At the r²SCAN+rVV10 level, orthorhombic Bi1 Cd1 Ge1 Li1 Te4 (space group Pmmm, no. 47) shows a mean atomic volume of 28.2 A^3/atom. According to r²SCAN+rVV10, triclinic Ag2 Bi2 O3 (space group P1, no. 1) has a mean atomic volume of 17.6 A^3/atom. According to r2SCAN meta-GGA, orthorhombic Cu1 P3 S6 Se2 (space group P21212, no. 18) has a mean atomic volume of 23.3 A^3/atom. According to r²SCAN+U, triclinic Fe1 O6 Sc3 (space group P1, no. 1) has a mean atomic volume of 11.5 A^3/atom. According to r²SCAN+rVV10, orthorhombic Ge1 S3 (space group I212121, no. 24) has a mean atomic volume of 23.9 A^3/atom. According to r²SCAN+rVV10, triclinic Bi2 Sb2 Se5 Te1 (space group P-1, no. 2) has a mean atomic volume of 30.4 A^3/atom. At the r²SCAN+rVV10 level, monoclinic O7 Ru1 Si2 (space group P21/m, no. 11) shows a mean atomic volume of 13.4 A^3/atom. According to r²SCAN+rVV10, CoGeS4 (space group P1) has a mean atomic volume of 18.5 A^3/atom. At the HSE06 hybrid DFT level, monoclinic Ag1 La2 O6 Ti1 (space group P21/c, no. 14) shows a mean atomic volume of 13.7 A^3/atom. At the HSE06 hybrid DFT level, rhombohedral Al1 Bi1 Na1 O6 Os1 (space group R3, no. 146) shows a mean atomic volume of 11.1 A^3/atom. According to r2SCAN meta-GGA, tetragonal Au1 Mn2 (space group I4/mmm, no. 139) has a mean atomic volume of 15.6 A^3/atom. When Au1 Mn2 (I4/mmm) is measured, the volume is 15.76 Å³/atom (diffraction). According to r2SCAN meta-GGA, tetragonal B2 Mg5 (space group I4/mcm, no. 140) has a mean atomic volume of 17.3 A^3/atom. According to rev-vdW-DF2, monoclinic Sb1 Se7 Sn4 (space group Cm, no. 8) has a mean atomic volume of 27.2 A^3/atom. At the DFT-LDA level, ScTaMn4 (space group F-43m) shows a mean atomic volume of 12.6 A^3/atom. According to r²SCAN+rVV10, rhombohedral Ir1 O6 Sn2 (space group R-3m, no. 166) has a mean atomic volume of 12.2 A^3/atom. According to r²SCAN+rVV10, In2SbSe5 (space group P3m1) has a mean atomic volume of 26.4 A^3/atom.